[r²SCAN+rVV10] S3Sn2Zn (No. 139): volume = 22.8 Å³ per atom
[PET-OMat-S (machine-learned potential)] Al8Au2PdY4Zn (No. 8), +1.5% axial strain in the [001] direction: volume = 19.5 Å³ per atom
[PET-OMat-S (machine-learned potential)] InGaAl2N3P (Cm): volume = 14.3 Å³ per atom
[rigid-ion Morse (force field)] barium zinc oxide (No. 152), +2% axial strain in the [0001] direction: volume = 17.2 Å³ per atom; vs experiment: unstrained BaZnO2 (P3121): volume 17.00 Å³/atom (diffraction)
[r2SCAN] CdHgS4Zn2 (No. 39): volume = 22.4 Å³ per atom
[vdW-DF] 1T-TiSe2 (P-3m1), +1.5% uniaxial strain along [1-100]: volume = 24.7 Å³ per atom; vs experiment: unstrained TiSe2 (P-3m1): volume 21.80 Å³/atom (diffraction)
[PET-OMAD-S (machine-learned potential)] FGeO3PbTl (No. 187), under 5 GPa pressure: volume = 17.9 Å³ per atom
[HSE06] Mg3S2Se (No. 115): volume = 23.8 Å³ per atom
[MACE-MPA-0 (machine-learned potential)] Ni7Ge2Si2 (P3m1), at 6 GPa: volume = 11.7 Å³ per atom
[LAK] AlIn2N3 (No. 156), +1% axial strain in the [0001] direction: volume = 14.3 Å³ per atom
[r2SCAN] InPd6Te (No. 123), -1% axial strain in the [110] direction: volume = 16.3 Å³ per atom
[PBEsol] Ga5HfMn2 (No. 139), ISPIN = 1: volume = 14.5 Å³ per atom
[PET-OMAD-S (machine-learned potential)] Al5Cu4Rh (No. 12), +3% biaxial strain parallel to (010): volume = 14.3 Å³ per atom
[SevenNet-0 (machine-learned potential)] Co2FeNi (No. 119), +0.8% biaxial strain parallel to (001): volume = 11.1 Å³ per atom
[PBEsol] Al4AsGaN4 (No. 119), +1.5% axial strain in the [001] direction: volume = 12.6 Å³ per atom
[PET-OMat-S (machine-learned potential)] MoSbO5 (C2/c), at 4 GPa: volume = 12.2 Å³ per atom
[rev-vdW-DF2] Pt2S2Se4Ti (No. 156): volume = 20.7 Å³ per atom
[PBEsol] HfZrVSe6 (P3m1): volume = 22.2 Å³ per atom
[HSE06] Cd2In3MnZn (No. 12): volume = 23.2 Å³ per atom
[HSE06] FeHf2PtSb2 (No. 122), -1.2% biaxial strain parallel to (001): volume = 19.4 Å³ per atom
[PBEsol] Be2Mg3Se2Te3 (No. 160), -2% biaxial strain parallel to (0001): volume = 25.2 Å³ per atom
[SevenNet-l3i5 (machine-learned potential)] AsSc4Se3 (No. 65), +3% axial strain in the [010] direction: volume = 20.9 Å³ per atom
[PET-OMat-S (machine-learned potential)] Sc2CuC2 (C2/m): volume = 13.5 Å³ per atom
[SevenNet-l3i5 (machine-learned potential)] rocksalt tantalum monocarbide: volume = 11.2 Å³ per atom; vs experiment: volume 11.04 Å³/atom (diffraction)